{"formula": "Li2GeTe3", "sg": "Imm2", "xc": "hybrid DFT (HSE06)", "computed VBM–CBM gap [eV]": 0.61}
{"formula": "HfCo2Si2", "sg": "I4/mmm", "case": "biaxial ε∥ = +3%, (100) plane", "xc": "hybrid DFT (HSE06)", "computed VBM–CBM gap [eV]": 0.00}
{"formula": "NaAgSeTe2", "sg": "C2/c", "xc": "evGW0@r2SCAN", "remark": "doubtful", "computed VBM–CBM gap [eV]": 0.60}
{"formula": "Ge2AlTaO6", "sg": "Pmm2", "xc": "DFT-LDA", "computed VBM–CBM gap [eV]": 1.85}
{"formula": "In4IrCuSr2", "sg": "Amm2", "xc": "HSEsol", "computed VBM–CBM gap [eV]": 0.00}
{"formula": "molybdenum diarsenide (MoAs2)", "sg": "Cmc2_1", "xc": "hybrid DFT (HSE06)", "computed VBM–CBM gap [eV]": 0.00, "observed": "MoAs2 (C2/m): band gap = 0 eV (a metal, no gap)"}
{"formula": "ordered LaAl0.5Ga0.5", "sg": "Amm2", "case": "lattice parameters set to La2AlSi values", "xc": "DFT (PBEsol)", "computed VBM–CBM gap [eV]": 0.00}
{"formula": "orthorhombic molybdenum trioxide", "case": "lattice parameters set to TeO3 values", "xc": "HSE12s+SOC", "computed VBM–CBM gap [eV]": 1.83, "observed": "unstrained MoO3 (orthorhombic alpha-MoO3, Pnma): band gap = 3.2 eV"}
{"formula": "SnCdCu2Te2S2", "sg": "Fmm2", "xc": "DFT (r2SCAN)", "remark": "doubtful: the gap is so narrow that the bands may be crossed or inverted", "computed VBM–CBM gap [eV]": 0.03}
{"formula": "HfZnN2", "sg": "P3m1", "xc": "GW (G0W0@r2SCAN)", "computed VBM–CBM gap [eV]": 3.28}
{"formula": "InYSe2", "sg": "R-3m", "xc": "DFT (r2SCAN)", "computed VBM–CBM gap [eV]": 1.03}
{"formula": "Al2CuAgS2Te2", "sg": "C2", "xc": "hybrid DFT (HSE06)", "computed VBM–CBM gap [eV]": 1.90}
{"formula": "MnHg4Se2Te3", "sg": "Imm2", "xc": "HISS", "remark": "not the ground state; doubtful", "computed VBM–CBM gap [eV]": 0.45}
{"formula": "chlorine monofluoride (ClF)", "sg": "P2_1/c", "case": "at a pressure of 1.5 GPa", "xc": "HSE06+D3", "computed VBM–CBM gap [eV]": 4.11}
{"formula": "KB3S5", "sg": "P1", "xc": "DFT (PBEsol)", "computed VBM–CBM gap [eV]": 2.45}
{"formula": "RuRh4Co5", "sg": "P4/mmm", "xc": "HSEsol", "computed VBM–CBM gap [eV]": 0.00}
{"formula": "AgBr", "sg": "F-43m", "xc": "r2SCANh", "computed VBM–CBM gap [eV]": 2.25, "observed": "AgBr (Fm-3m): band gap = 2.5 eV (powder, UV-vis diffuse reflectance)"}
{"formula": "Ni4Cr", "sg": "I4/m", "case": "lattice parameters set to WNi4 values", "xc": "DFT (PBEsol)", "computed VBM–CBM gap [eV]": 0.00}
{"formula": "Cd3Zn2S3Se2", "sg": "R3m", "xc": "WC", "computed VBM–CBM gap [eV]": 0.95}
{"formula": "ThCr2Si2-type LaCo2Si2", "sg": "I4/mmm", "xc": "PBEsol+DMFT", "computed VBM–CBM gap [eV]": 0.00}
{"formula": "ZrRh2Li", "sg": "P4/mmm", "xc": "HSE12s", "computed VBM–CBM gap [eV]": 0.00}
{"formula": "PtLaSi", "sg": "I4_1md", "xc": "HSEsol", "computed VBM–CBM gap [eV]": 0.00, "observed": "band gap = 0 eV (tI12, a metal, no gap)"}
{"formula": "Hf2ScKO6", "sg": "Imm2", "xc": "DFT (r2SCAN)", "computed VBM–CBM gap [eV]": 4.41}
{"formula": "Ga2SeTe2", "sg": "Cc", "case": "-1.5% biaxial strain in the (010) plane", "xc": "evGW0@r2SCAN", "computed VBM–CBM gap [eV]": 2.18, "observed": "unstrained Ga2SeTe2 (defect zincblende, vacancies without long-range order, F-43m): band gap = 1.27 eV (optical transmission and reflectance)"}